Calculated properties

According to HSE06 hybrid DFT, Ca on the Cu site (Ca_{Cu}) in 2H β-CuCNS (1 in every 8 substituted) (remark: doubtful: the moment doesn't fit the electron count, so bands are partly filled on this k-mesh) has a calculated maximum bandgap in the neighbourhood of the Fermi energy of 3.007 eV, a calculated highest occupied to lowest unoccupied eigenvalue gap of 0.000 eV, a total spin magnetic moment of the cell of 0.889 μB and a max. atomic spin moment ms of 0.027 μB. Experimentally, undoped CuCNS (P63mc) has a band gap of 3.6 eV.
According to DFT-LDA, Y3Sc2InN6 (space group C2/m) has a direction-averaged hole mass mh (harmonic mean) of 0.439 m_e.
According to TASK, a nanosheet of scandium thallium sulfide ScTl5S4 (space group #12) (2-layer) (remark: doubtful: the cells may differ in a second way, such as a distortion that only some of them made, so their differences needn't come from the stated change) has an ionization potential of 4.5 eV.
At the HSE03 level, the (010) surface of intermetallic Ru3GaAl2 (space group #65) (film 6.3 angstroms in thickness) (remark: doubtful: it includes the strain energy of another functional's geometry) shows a surface energy γ of 2.5 J/m2.
According to DFT-LDA, the (10-11) surface of calcium titanium oxide CaTiO3 (space group #148) (film 13.1 angstroms in thickness) has an ionization potential of 5.2 eV.
At the r2SCAN meta-GGA level, B on the C site (B_{C}) (site 2 of 4) in NaC4N3 (space group #2) (6.25% B doping) shows a cell length a of 3.652 angstrom, a b lattice parameter of 7.771 angstrom, a lattice parameter c of 9.335 angstrom, a mean distance between the dopant and the closest atom of 1.278 angstrom and a volume change per atom of 1.619 %.
At the DFT (PBEsol) level, a neutral C vacancy (site 5 of 5) in Nb3WVC5 (space group R3m) (40-atom cell, from the pure elements) (remark: doubtful) shows an energy of formation of -0.5 eV.
According to vdW-DF3-opt2, the (100) surface of intermetallic Ti5In2Bi (space group #139) (film 4.2 angstroms in thickness) (remark: doubtful: it includes the strain energy of another functional's geometry) has a surface energy γ of 1.4 J/m2.
At the DFT-LDA level, neutral Cu at an interstitial site (Cu_{i}) in SnGe4O9 (space group #5) (simulation box of 28 atoms) (remark: doubtful: the moment doesn't fit the electron count, so bands are partly filled on this k-mesh) shows a total spin magnetic moment of the cell of 0.886 μB and a max. atomic spin moment ms of 0.158 μB.
At the AM05 level, P on the S site (P_{S}) (site 4 of 7) in cadmium zinc sulfide Cd4Zn3S7 (space group #44) (1 in every 14 substituted) (remark: doubtful: it includes the strain energy of another functional's geometry) shows a substitution energy E_sub of 2.4 eV.
At the DFT (PBEsol) level, intermetallic Mg2Rh2Zn (space group #127) (remark: without LO-TO splitting) shows an ω_max(Γ) of 322 cm⁻¹.
At the DFT (PBEsol) level, the (100) surface of manganese iron silicide MnFeSi2 (space group #4) (film 4.4 angstroms in thickness) shows a magnetic moment per atom of 0.9 μ_B/atom.